Simulation summary

When orthorhombic HfSi3O8 in Fmm2 is calculated with MACE-MPA-0 (machine-learned potential), the V/N is 21 Å³ per atom.

We ran LAK on Sc2In2AlN5 in R3m (remark: doubtful: it includes the strain energy of another functional's geometry) and found that its formation enthalpy is -1.0 eV per atom.

When orthorhombic LaNiAl2 in Cmmm (+1.5% biaxial strain in the (001) plane, other dimensions held) is calculated with GGA-PBEsol, the ⟨dNN⟩ is 2.658 Å, the smallest first-neighbour distance of nickel is 2.450 Å and the d_max from Ni to its first coordination shell is 2.544 Å.

When rutile titanium(IV) oxide is calculated with PW91 (remark: doubtful), the electron effective mass m* is 0.87 m_e. Experiment gives TiO2 (anatase, I41/amd) an electron mass of 1 m_e (single crystal).

When rock-salt caesium bromide (at 1 GPa) is calculated with PBE0, the computed bandgap is 6.5 eV. As measured, CsBr (Pm-3m) at ambient pressure has a band gap of 7.3 eV.

When rhombohedral GaBSb2 in R3m is calculated with SCAN, the computed bandgap is 0.0 eV.

We ran HSE06@PBE on orthorhombic BaCaZr2O6 in Cmmm and found that its computed bandgap is 5.0 eV.

We ran rev-vdW-DF2 on hexagonal FeNbSe4 in P-6m2 (-1.2% biaxial strain in the (0001) plane) and found that its electronic DOS in a window of about ±0.2 eV centered on the Fermi energy is 0.719 states/eV per atom, its spin polarization P close to the Fermi level is -12.38 %, its maximum site-projected spin moment is 1.598 Bohr magnetons, its E_strained − E_unstrained is 3.394 meV per atom and its ⟨σ∥⟩ (tension positive) is -2.107 GPa.

When monoclinic Nb6C5 (+1.2% uniaxial strain along [100]) is calculated with GGA-PBE, the lattice parameter a is 5.561 Å, the length of lattice vector b is 9.467 Å, the c is 5.471 Å, the ρ is 7.569 g/cm^3, the ⟨dNN⟩ is 2.147 Å and the smallest first-neighbour distance of carbon is 2.119 Å. When Nb6C5 (C2/m) is measured, a = 5.447, b = 9.435, c = 5.447 Å (diffraction, on the paper's own axes).

When TbNi4Si in Cmmm (+1% biaxial strain in the (001) plane) is calculated with PET-OMat-S (machine-learned potential), the E_strained − E_unstrained is 2.160 meV per atom and the ⟨σ∥⟩ (tension positive) is 2.474 GPa.

We ran DFT-LDA on cubic PbHfO3 in Pm-3m and found that its electron effective mass m* is 0.26 m_e.

We ran r²SCAN on orthorhombic PbSnCl6 in Pmma (remark: doubtful) and found that its electronic DOS in a window of about ±0.4 eV centered on the Fermi energy is 0.585 states/eV per atom.

When trigonal VFeC in P3m1 (+1.6% uniaxial strain along [0001]) is calculated with PW91, the electronic DOS in a window of about ±0.2 eV centered on the Fermi energy is 0.891 states/eV per atom, the average band velocity magnitude at EF is 2.365 10⁵ m/s, the spin polarization P close to the Fermi level is 20.94 % and the maximum site-projected spin moment is 1.147 Bohr magnetons.

When monoclinic Hf6CN3 in Pm (-1.5% biaxial strain in the (100) plane) is calculated with r²SCAN, the V/N is 14 Å³ per atom.

When trigonal InGaAl2Sb4 in P3m1 (-2% biaxial strain in the (0001) plane) is calculated with PET-MAD-S 1.6 (machine-learned potential) (remark: without LO-TO splitting), the highest phonon wavenumber at q = 0 (without LO–TO splitting) is 329 cm-1.

When rhombohedral elemental gallium (Ga) in R-3m is calculated with PET-OMAD-S (machine-learned potential), the V/N is 21 Å³ per atom. Experimentally, Ga (Cmcm) has a volume of 18.68 Å³/atom (257 K, diffraction).

We ran SCAN on trigonal CdZnO2 in P3m1 (-1% biaxial strain in the (0001) plane) and found that its E_strained − E_unstrained is 1.531 meV per atom and its ⟨σ∥⟩ (tension positive) is -1.528 GPa.

When Mo9PtTiCu in P4mm (on the lattice of Mo9PtNiCu) is calculated with DFT-LDA, the electronic DOS in a window of about ±0.4 eV centered on the Fermi energy is 0.873 states/eV per atom.

When tetragonal Al3Si6N11 in P4bm is calculated with PET-OMAD-S (machine-learned potential) (remark: without LO-TO splitting), the highest phonon wavenumber at q = 0 (without LO–TO splitting) is 1288 cm-1.

When orthorhombic silver gallium disulfide (AgGaS2) in Amm2 is calculated with PET-OMAD-S (machine-learned potential), the energy difference ΔE with respect to the I-42d ordered configuration is 134.3 meV per atom.

We ran GGA-PBE on orthorhombic GaAl2PAs2 in Imm2 (on the lattice of InAl2PAs2) and found that its direction-averaged hole mass mh (harmonic mean) is 0.175 m_e.

When orthorhombic PbGeSi4 in Imm2 is calculated with GGA-PBEsol, the ρ is 4.683 g/cm^3, the ⟨dNN⟩ is 2.433 Å, the lattice parameter a is 4.021 Å, the length of lattice vector b is 4.026 Å, the c is 17.18 Å and the mean bond length between the Pb site and its 4 nearest neighbours is 2.605 Å.

We ran r²SCAN on rhombohedral calcium nitride bromide (Ca2NBr) in R-3m (+1.5% biaxial strain in the (0001) plane) and found that its computed direct gap Eg,dir is 2.792 eV.

When zinc-blende GaSb in F-43m is calculated with GGA-PBEsol, the bulk modulus K is 51 GPa. In the lab, GaSb (F-43m) shows a bulk modulus of 56.1 GPa (4-coordinated).